Calculated properties

DFT-LDA gives CuAl2Se4 in I-4, #82 a heat of formation of -0.6 eV/atom.

r2SCAN meta-GGA gives CuZnScTe3 in C2/m, #12 a heat of formation of -0.8 eV/atom.

r2SCAN meta-GGA predicts that BaAg(SO4)2 in C2/m has a heat of formation of -1.7 eV/atom.

r2SCAN meta-GGA predicts that K2SnSb in Pbcm, #57 has a heat of formation of -0.5 eV/atom.

r2SCAN meta-GGA gives ZrNb3In2C2 in P3m1 a heat of formation of -0.6 eV/atom.

r2SCAN meta-GGA predicts that Sm3CuO in Cmcm, #63 has a heat of formation of -1.3 eV/atom.

r2SCAN meta-GGA gives Th3OsSe2 in C2/m, #12 a heat of formation of -1.4 eV/atom.

HSE06 hybrid DFT gives Ba4Zr3O10 in I4/mmm, #139 a heat of formation of -3.3 eV/atom.

r2SCAN+rVV10 predicts that InAsTe3 in R3m has a heat of formation of -0.2 eV/atom.

r2SCAN+U gives YAgCr2O8 in I-4 a heat of formation of -2.0 eV/atom.

r2SCAN meta-GGA predicts that Heusler Ni2MnSn in Fm-3m has a heat of formation of -0.2 eV/atom. As measured, it has a formation enthalpy of -0.3078 eV/atom (298 K, direct reaction calorimetry).

HSE06 hybrid DFT predicts that Ba2CuO2Br in R-3m has a heat of formation of -2.2 eV/atom.

r2SCAN meta-GGA gives thortveitite-type In2Ge2O7 in C2/m, #12 a heat of formation of -1.8 eV/atom.

r2SCAN meta-GGA gives Zr4Ni3Rh in Pmm2 a heat of formation of -0.5 eV/atom.

r2SCAN meta-GGA predicts that Ca2Pd3Ge in R-3m has a heat of formation of -0.8 eV/atom.

r2SCAN+rVV10 predicts that Nb3SBr4Cl3 in P3m1 has a heat of formation of -1.4 eV/atom.